Simulation summary

[PBEsol] SnS (tin sulfide) (space group Pnma, orthorhombic), -0.8% equibiaxial strain in (010): wavenumber of the lowest-lying optical phonon at the Brillouin zone centre (negative if imaginary) = 39.93 cm^-1
[GW (G0W0 from PBE)] tetragonal PbTiO3 (space group P4mm), -1.6% uniaxial strain along [001] (remark: doubtful: the step to a band edge, which was taken from another method's bands, may not hold here): calculated band gap Eg = 3.77 eV
[PET-OMat-S+D3(BJ) (machine-learned potential)] hexagonal La2O3 (space group P-3m1, trigonal), ε_biax = +3% in the (0001) plane, all other strains zero (remark: without LO-TO splitting): maximum zone-center phonon frequency (no LO-TO splitting) = 419 cm^-1 [measured: unstrained La2O3 (P-3m1): highest zone-centre phonon = 408 cm⁻¹ (single crystal, Raman spectroscopy)]
[PBE] CrTe2 (chromium telluride), two-dimensional structure (remark: not the ground state): electronic DOS in a window of about ±0.2 eV centered on the Fermi energy = 0.547 states/eV per atom, DOS spin polarization near EF = 64.33 %, highest spin moment of any atom = 2.889 Bohr magnetons
[PBEsol] B2 PdCu: average volume per atom = 13.0 Å3/atom [measured: volume = 13.34 Å³/atom (diffraction)]
[LDA] FeNi intermetallic (space group Pm-3m, cubic): magnetic moment = 1.66 μ_B/atom [measured: Fe0.5Ni0.5 (alloy, Fm-3m): saturation moment per atom = 1.56 μB (single crystal, 300 K, disordered, volume magnetization)]
[r2SCAN+D4] GaAlO3 (gallium aluminum oxide) (space group R-3, rhombohedral): wavenumber of the lowest-lying optical phonon at the Brillouin zone centre (negative if imaginary) = 185.9 cm^-1
[PET-OMat-S (machine-learned potential)] TaMoCo4Ni2 intermetallic (space group Amm2, orthorhombic): wavenumber of the lowest-lying optical phonon at the Brillouin zone centre (negative if imaginary) = 108.9 cm^-1
[PBEsol] InAl intermetallic (space group R-3m, rhombohedral), under 2 GPa pressure: electronic DOS in a window of about ±0.2 eV centered on the Fermi energy = 0.430 states/eV per atom, average vF = 13.71 10⁵ m/s
[PBE] CoAgCu (space group P3m1), -3% biaxial strain in the (0001) plane: calculated band gap Eg = 0.00 eV
[rVV10] CdSnO2 (space group P4mm): average electron effective mass = 0.41 mₑ
[Stillinger-Weber (force field)] Cd2HgS2Se (space group P3m1), +1.6% biaxial strain in the (0001) plane, other dimensions held (remark: without LO-TO splitting): maximum zone-center phonon frequency (no LO-TO splitting) = 359 cm^-1
[MACE-MPA-0 (machine-learned potential)] Ta (space group Im-3m): average volume per atom = 18.3 Å3/atom [measured: volume = 18.01 Å³/atom (diffraction)]
[PBEsol] BaZrO3 (barium zirconium oxide) (space group P4mm, tetragonal), under 8 GPa pressure (remark: doubtful; without LO-TO splitting): maximum zone-center phonon frequency (no LO-TO splitting) = 561 cm^-1 [measured: BaZrO3 (cubic perovskite, Pm-3m) at ambient pressure: highest zone-centre phonon = 516 cm⁻¹ (single crystal, infrared reflectivity with Kramers-Kronig analysis)]
[r2SCAN] Ti4AlSi3 (space group Pm), -0.8% biaxial strain in the (010) plane: electronic DOS in a window of about ±0.2 eV centered on the Fermi energy = 0.504 states/eV per atom, strain energy Es = 1.796 meV per atom, average in-plane stress (tensile positive) = -2.115 GPa
[r2SCAN+rVV10] BN (space group P-6m2, hexagonal) (remark: without LO-TO splitting): maximum zone-center phonon frequency (no LO-TO splitting) = 1367 cm^-1 [measured: BN (hexagonal layered (h-BN), P63/mmc): highest zone-centre phonon = 1365 cm⁻¹ (powder, Raman spectroscopy)]